Calculations on Sr<sub>6</sub>YGa(BO<sub>3</sub>)<sub>6</sub> (R-3, No. 148) with r²SCANh yield a theoretical min. direct gap of 6.44 eV, a ρ of 4.42 g cm⁻³ and an energy above the convex hull of competing phases of -15 meV/atom.
Calculations on the (101) surface of SrPd2Al9 (I41/amd) with r2SCAN yield a γ<sub>surf</sub> of 0.84 J/m2.
Calculations on a dilute solid solution of arsenic in Ti<sub>3</sub>GaC (Cmcm, No. 63) with r2SCAN yield an As solution energy E<sub>sol</sub> of -2.85 eV, an E<sub>sol</sub>(As) at the solubility limit of 0.05 eV and a change in supercell volume due to one As atom of -1.9 Å³.
With r2SCAN, we obtain for Ta<sub>54</sub>S (P4/mmm, No. 123) (NSP calculation) a ρ of 16.43 g cm⁻³, a cohesion energy of 7.82 eV atom⁻¹ and a DOS at the Fermi level of 1.116 per eV per atom.
With r2SCAN, we obtain for a Ba<sub>2</sub>InGaO<sub>5</sub>(031) slab (Imma, No. 74) a γ<sub>surf</sub> of 1.14 J/m2.
With r²SCAN+rVV10, we obtain for IrO<sub>2</sub> (P4<sub>2</sub>/mnm, No. 136) an E<sub>f</sub> of -0.99 eV atom⁻¹. When IrO2 (P42/mnm) is measured, the formation enthalpy is -243 kJ/mol (298 K, Barin thermochemical tables).
Calculations on AgCuIn<sub>2</sub>Te<sub>2</sub>Se<sub>2</sub> (C2, No. 5) with HSE06 yield a theoretical min. direct gap of 0.78 eV and a theoretical SOC-corrected band gap of 0.61 eV.
Calculations on Ba8Sr7Bi8In8VO48 (P1) with PBEsol yield an E<sub>f</sub> of -1.97 eV atom⁻¹.
Calculations on an interstitial nitrogen atom in MoRu<sub>7</sub> (P-6m2, No. 187) with r2SCAN yield a binding energy for single-N insertion of -1.09 eV, a relaxation volume Ω<sub>rel</sub> of an interstitial nitrogen atom of 7.6 Å³ and a N-induced change in net cell magnetic moment (one atom added) of 0.00 μ_B.
With G0W0 from r²SCAN (with r²SCAN's spin-orbit coupling added), we obtain for rock-salt CdS (Fm-3m) a theoretical minimum direct band gap (G0W0+SOC) of 2.86 eV and a theoretical energy difference between the lowest direct and fundamental quasiparticle gaps (G₀W₀ including spin–orbit coupling) of 1.50 eV.
With r2SCAN, we obtain for Sc<sub>4</sub>C<sub>2</sub>As (Cmcm, No. 63) an E<sub>f</sub> of -0.94 eV atom⁻¹.
Calculations on HfIrGe (Pnma, No. 62) with r²SCAN, quasi-harmonic to first order yield a direction-averaged linear expansion coefficient α<sub>L</sub>(300 K) computed with the r2SCAN functional of 9.0 10⁻⁶/K, an average linear thermal expansion coefficient from 300 to 1000 K calculated with r2SCAN of 9.3 10⁻⁶/K, an average Grüneisen parameter at room temperature (r2SCAN) of 2.29 and a (∂P/∂T)_V at room temperature (r2SCAN) of 5.57 MPa/K.
With r2SCAN, we obtain for Mg<sub>2</sub>VN<sub>3</sub> (Cc, No. 9) an average volume per atom of 9.9 Å³/atom.
With the study of a defect (r²SCAN+rVV10, against HSE06's band edges), we obtain for an interstitial hydrogen atom in matlockite-type BaClF (P4/nmm, No. 129) a defect formation enthalpy at mid-gap E<sub>F</sub> under the growth conditions most favourable to the defect of 1.98 eV.
Calculations on Ag4Ga (I4/m) with r²SCAN+rVV10 yield a bulk modulus B<sub>0</sub> of 108 GPa.
With r²SCANh, we obtain for Mg<sub>16</sub>Sn<sub>8</sub>Ge<sub>8</sub>AsP<sub>31</sub> (P1, No. 1) a net magnetization of 0.00 μB/atom.
Calculations on a BaSrTi<sub>2</sub>O<sub>6</sub>(100) slab (I4mm, No. 107) with r2SCAN yield a semi-local DFT electron affinity (EA) of 3.97 eV and a semi-local DFT ionization potential (IP) of 6.22 eV.
Calculations on a TiNiSi-type MnCoGe(101) slab with r2SCAN yield a γ<sub>surf</sub> of 1.44 J/m2.
Calculations on a GeSb<sub>4</sub>Se<sub>7</sub>(0001) slab (P-3m1, No. 164) with the study of adsorption in HSE06+D4 (starting from r²SCAN+rVV10's structures) yield an E<sub>ads</sub> of CO (HSE06+D4) of -0.21 eV.
Calculations on a LaNi<sub>2</sub>P<sub>2</sub>(102) slab (I4/mmm, No. 139) (NSP calculation) with PBEsol yield an electron work function of 3.92 eV.
With RPBE against the same mixture relaxed again, we obtain for half-Heusler CaAuBi (compare: mixture) a ΔE<sub>RPBE</sub> vs. competing-phase mixture of -73 meV/atom.
With r2SCAN, we obtain for a Zn<sub>2</sub>SeS(110) slab (P-4m2, No. 115) a γ<sub>surf</sub> of 0.66 J/m2.
With r2SCAN, we obtain for Rh<sub>3</sub>SnB (P4/mbm, No. 127) an average volume per atom of 13.9 Å³/atom.
Calculations on CaMg<sub>2</sub>P<sub>2</sub> (P-3m1, No. 164) with r2SCAN yield an E<sub>f</sub> of -1.15 eV atom⁻¹.
With HSE06, we obtain for NaGaGe<sub>2</sub>O<sub>6</sub> pyroxene a theoretical min. direct gap of 5.00 eV, a theoretical SOC-corrected band gap of 4.83 eV, a ρ of 4.81 g cm⁻³ and an energy above the convex hull of competing phases of 6 meV/atom.
With r2SCAN, we obtain for rhombohedral PbNb<sub>2</sub>O<sub>6</sub> (R3m, No. 160) an E<sub>f</sub> of -2.60 eV atom⁻¹.
Calculations on PuNi3-type PrNi<sub>3</sub> with r2SCAN yield an E<sub>f</sub> of -0.24 eV atom⁻¹.
With r2SCAN, we obtain for Ca3Ge4 (P63/m) a net magnetization of 0.00 μB/atom.
With r²SCAN+rVV10, we obtain for NaScTe<sub>2</sub> (R-3m, No. 166) an E<sub>f</sub> of -1.41 eV atom⁻¹.
With r2SCAN, we obtain for Ba<sub>2</sub>HfTiO<sub>6</sub> (Fm-3m, No. 225) a net magnetization of 0.00 μB/atom.
Calculations on Sc10S13F (Pm) (no spin) with r2SCAN yield an E<sub>f</sub> of -2.23 eV atom⁻¹.
Calculations on Ba<sub>3</sub>YO<sub>4</sub> (C2/m, No. 12) with r2SCAN yield a ρ of 6.25 g cm⁻³, an energy above the convex hull of competing phases of 72 meV/atom, a cohesion energy of 5.58 eV atom⁻¹ and a DOS at the Fermi level of 0.23 per eV per atom.